DFT results

PBEsol+DMFT gives MnCaF6 (R-3) a largest paramagnetic-state d-shell local moment at long times of 2.951 μB and a largest instantaneous d-electron local moment of 3.102 μB.

r²SCAN+rVV10 gives a neutral Pt vacancy (11-fold site) in Pt5PbSi (P4/mmm) (28-atom cell, from the pure elements) a formation energy E_f of 1.24 eV.

HSE06 hybrid DFT predicts that nitrogen replacing oxygen (N_O) (next to 1 Fe and 3 Ti) in pseudobrookite-type ferrous dititanate (site fraction 1/30) has a calculated energy gap between occupied and unoccupied states of 0.510 eV, a total spin magnetic moment of the cell of 25 μB and a max. atomic spin moment ms of 3.874 μB.

r2SCAN meta-GGA gives Al2CuPd (Fm-3m) a unit-cell edge length a of 6.014 angstrom, a ρ_calc of 6.838 g/cm3, a ⟨dNN⟩ of 2.604 angstrom and a closest atom–atom distance of 2.604 angstrom.

r2SCAN meta-GGA gives the neutral zirconium vacancy (V_Zr) in ZrHf3C4 (P4/mmm) (32-atom supercell) an average outward relaxation of the first-neighbor shell around the defect of 0.091 angstrom and a maximum atomic displacement in the host lattice of 0.094 angstrom.

vdW-DF2 gives RuIrCuAl (P4mm) a DOS within ~0.4 eV of EF of 0.769 states/eV per atom.

r²SCAN+SOC gives the (001) face of titanium monoarsenide (TiAs) (P213) (5.0 Å thick film) (remark: doubtful: it includes the strain energy of another functional's geometry) a specific surface energy of 0.31 J/m2.

r²SCAN+D3(BJ) gives Au4In (I4/m) a DOS within ~0.2 eV of EF of 0.279 states/eV per atom.

r2SCAN meta-GGA gives Gd2SiO5 (P21/c) a max. atomic spin moment ms of 6.931 μB.

HSE06 hybrid DFT gives MgCa2Te3 (Immm) a median optical transition energy of 5.621 eV.

PET-OMAD-S+D3(BJ) (machine-learned potential) gives a two-dimensional (2D) nanosheet of Sb2SeTe2 (P-1) (layer count 1) an enthalpy of formation of -0.02 eV per atom.

DFT (PBEsol) gives neutral oxygen at an interstitial site (O_i) in Al2Ga3B3P8 (P222) (32-atom supercell) a calculated largest eigenvalue gap in the neighborhood of the Fermi level of 0.887 eV and a calculated energy gap between occupied and unoccupied states of 0.887 eV.

r2SCAN meta-GGA predicts that lead replacing aluminum (Pb_Al) (site 2 of 2) in Al4Zr8CN3 (P-3m1) (site fraction 1/12) has a DOS within ~0.4 eV of EF of 0.365 states/eV per atom.

DFT (PBEsol) predicts that magnesium monoxide (MgO) (Cm) has a volume of 11.9 Å³/atom. In the lab, MgO (Fm-3m) shows a volume of 9.28 Å³/atom (77 K, diffraction).

DFT (PBEsol) gives phosphorus replacing arsenic (P_As) in K3BAs2 (C2/c) (site fraction 1/8) a calculated largest eigenvalue gap in the neighborhood of the Fermi level of 1.418 eV and a calculated energy gap between occupied and unoccupied states of 1.418 eV.

r²SCAN+D3(BJ)-ATM+SOC predicts that chlorine replacing tellurium (Cl_Te) in Zn2Cd2S3Te (R3m) (site fraction 1/4) has a ΔE_sub of -0.87 eV.